Calculated properties

compound & space group & functional & formation energy per atom [eV/atom] & lab value \\
\hline
Al$_4$Cu$_9$Ba & R$\bar{3}$m, no. 166 & r²SCAN & -0.16 & - \\
orthorhombic palladium disulfide & Pbca, no. 61 & rev-vdW-DF2 & -0.32 & formation enthalpy = -81.2 kJ/mol, or -0.281 eV/atom (298 K) \\
MgY$_4$As$_4$Te & I4/mmm, no. 139 & r²SCAN & -1.62 & - \\
Pd$_3$Nb & Pmmn, no. 59 & r²SCAN & -0.44 & - \\
Mg$_2$CaB$_{14}$C$_6$N$_8$ & P$\bar{3}$, no. 147 & r²SCAN & -0.69 & - \\
Y$_2$Ge$_3$ & Immm, no. 71 & r²SCAN & -0.80 & - \\
CaAs$_2$O$_4$ & P4$_2$/mbc, no. 135 & r²SCAN & -1.86 & - \\
Re$_2$MgCu$_2$Cl$_{12}$ & P2, no. 3 & r2SCAN+rVV10 & -1.04 & - \\
YAlWO5 & Pbam & r²SCAN & -3.04 & - \\
TaZr$_3$Ca$_{23}$RbO$_{32}$ & Cm, no. 8 & r2SCAN0 & -3.27 & - \\
PdLa$_2$Ge & P2$_1$/m, no. 11 & r²SCAN & -0.89 & - \\
RhY$_2$As$_2$ & P6$_3$/mmc, no. 194 & r²SCAN & -1.40 & - \\
Be$_{17}$Zr$_2$ & R$\bar{3}$m, no. 166 & r²SCAN & -0.26 & - \\
Na3ScCl6 & P1 & r2SCAN+rVV10 & -2.27 & - \\
GaNi$_5$Te$_2$ & I4/mmm, no. 139 & r²SCAN & -0.28 & - \\
Ta$_4$CN$_3$ & C2, no. 5 & r²SCAN & -1.09 & - \\
Ni$_5$Sr$_2$KGe$_5$ & P4/mmm, no. 123 & r2SCAN+rVV10 & -0.44 & - \\
Fe2Ti3O8 & P43212 & r2SCAN+U & -2.73 & - \\
ErPt & Cmcm & r²SCAN & -1.43 & ErPt (Pnma): formation enthalpy = -237 kJ/mol (powder, direct synthesis calorimetry) \\
MnMgO$_2$ & I4$_1$/amd, no. 141 & r2SCAN+U & -2.48 & - \\
Ta$_3$K$_3$Si$_2$O$_{13}$ & P$\bar{6}$2m, no. 189 & HSE06 & -2.82 & - \\
Ac$_4$SiP$_2$Se & P4/mmm, no. 123 & r2SCAN+rVV10 & -1.61 & - \\
neodymium dititanate pyrochlore & - & HSE06 & -3.40 & - \\
Ba$_3$O$_{14}$ & C2/m, no. 12 & r2SCAN+rVV10 & -1.14 & - \\